## Mg2CrMn3S8 [R-3m], neutral Cr-on-Mg antisite defect, periodic cell with 28 atoms
HISS results
net spin magnetisation per cell: 34 Bohr magnetons
maximum spin magnetic moment on a single atom: 4.050 Bohr magnetons

## CaNi4B [P6/mmm], Ga substituting for B, 1 in 6
DFT-LDA results
electronic density of states near the Fermi level (within about 0.4 eV): 0.856 states/eV per atom

## gamma-nickel, substitutional Cr dopant, substitution level 1/27
OFR2 results
remark: doubtful
net spin magnetisation per cell: 17.91 Bohr magnetons

## SrIrNiSb2 [P4/nmm]
r2SCAN meta-GGA results
mean atomic volume: 22 Å³ per atom

## Sb6S2Te7 [C2/m], (100) surface, 8.3 Å thick film
HSE12 results
calculated energy gap: 1.4 eV

## Pd2NiAg3Sn2 [Pm], Au dopant on a Pd site (site 2 of 2), substitution level 1/8
r2SCAN meta-GGA results
ΔE_sub: 0.5 eV

## chalcopyrite ZnSnP2 [I-42d], Hf substituting for Sn, 1 in 8
r2SCAN meta-GGA results
length of lattice vector a: 5.651 Å
unit-cell edge length c: 11.32 Å
mean distance between the dopant and its 4 nearest neighbours: 2.501 Å
volume change per atom: 0.092 %

## NbPt3Al2 [P4/mmm], (110) surface, 8.0 Å thick film
HSEsol+SOC results
remark: doubtful: it includes the strain energy of another functional's geometry
surface energy σ: 2.1 J/m2

## Ti7CN6 [C2/m], neutral N vacancy (site 1 of 3), 42-atom cell
HISS results
electronic density of states near the Fermi level (within about 0.4 eV): 0.303 states/eV per atom

## VPt4Pd2 [C2/m], (100) surface, 8.6 Å thick film
HSE06 hybrid DFT results
remark: doubtful: it includes the strain energy of another functional's geometry
surface energy σ: 2.0 J/m2

## Al5P3As2 [Cm], (010) surface, 7.8 Å film
HISS results
ionization energy: 6.4 eV

## In3GaPSb3 [R3m], neutral Sb vacancy defect (next to 1 Ga and 3 In), periodic cell with 32 atoms
r2SCAN meta-GGA results
mean outward displacement of first-shell atoms from the defect site: -0.264 Å
maximum atomic displacement in the host lattice: 0.488 Å

## Rh2AgGa2 [P4/mbm], (100) surface, 3.5 Å thick film
r2SCAN+D3(BJ)-ATM results
surface energy σ: 1.8 J/m2

## Rb2NaMnO4 [P21/m], (010) surface, 11.9 Å film
HSEsol results
ionization energy: 5.2 eV

## HfTiTa2Ge2 [I4mm], Nb dopant on a Ta site, substitution level 1/10
DFT (PBEsol) results
ΔE_sub: -0.2 eV

## Hf4C2AsSe [P-6m2]
v2-sregTM results
electronic density of states near the Fermi level (within about 0.2 eV): 0.326 states/eV per atom

## LiScAuAl [F-43m], (110) surface, 6.8 Å film
DFT (PBEsol) results
surface energy σ: 1.4 J/m2

## La2AlGa [Cmcm]
r2SCAN+SOC results
enthalpy of formation: -0.6 eV per atom

## Ba3Sr5S8 [Amm2]
HSE06 hybrid DFT results
enthalpy of formation: -2.2 eV per atom

## Pb2OF2 [P42/nmc]
HSE06 hybrid DFT results
mean atomic volume: 20 Å³ per atom
lab value: volume 19.02 Å³/atom (diffraction)

## Ti4AlSiC2 [P-6m2], Ta dopant on a Ti site (site 1 of 2), substitution level 1/16
r2SCAN meta-GGA results
length of lattice vector a: 3.055 Å
unit-cell edge length c: 13.24 Å
mean distance between the dopant and its 3 nearest neighbours: 2.156 Å
volume change per atom: 0.192 %

## BaPtZn3 [I4mm]
SG4 results
electronic density of states near the Fermi level (within about 0.2 eV): 0.486 states/eV per atom

## MgScIrNi [F-43m], (110) surface, 4.4 Å thick film
r2SCAN meta-GGA results
mean nearest-neighbour distance: 2.523 Å
film thickness t from the outermost nuclear positions: 2.569 Å
closest atom–atom distance: 2.454 Å

## Ga5As3Se3 [Pmm2]
PET-OMAD-S (machine-learned potential) results
enthalpy of formation: -0.4 eV per atom

## primitive tetragonal YRh4B4, Ag dopant on a Rh site, 12.5% Ag substitution
HISS results
electronic density of states near the Fermi level (within about 0.4 eV): 0.272 states/eV per atom

## NbSiC2 [Pmn21], (100) surface, 4.8 Å thick film
MVS results
calculated energy gap: 0.0 eV

## AgCuCdGeSe4 [I-4], Au dopant on a Cd site, substitution level 1/4
r2SCAN meta-GGA results
ΔE_sub: 1.8 eV

## Rh2Pt [I4/mmm], (100) surface, 5.4 Å thick film
DFT (PBEsol) results
electron work function: 5.0 eV

## Y2Cu3GaGe4 [P-4m2], neutral Ge-on-Cu antisite defect (4-fold site), periodic cell with 30 atoms
r2SCAN meta-GGA results
electronic density of states near the Fermi level (within about 0.4 eV): 0.300 states/eV per atom

## TiSn2S2Se4 [P-3m1], Sc dopant on a Ti site, substitution level 1/4
r2SCAN+D3(BJ) results
remark: doubtful
ΔE_sub: -0.8 eV

## RhCu5 [P4/mmm], (110) surface, 7.3 Å thick film
r2SCAN meta-GGA results
remark: doubtful
electronic density of states near the Fermi level (within about 0.2 eV): 0.801 states/eV per atom

## Ba2V3O9 [P21], Cl dopant on an O site (site 9 of 9), substitution level 1/18
r2SCAN meta-GGA results
net spin magnetisation per cell: 3 Bohr magnetons
maximum spin magnetic moment on a single atom: 1.455 Bohr magnetons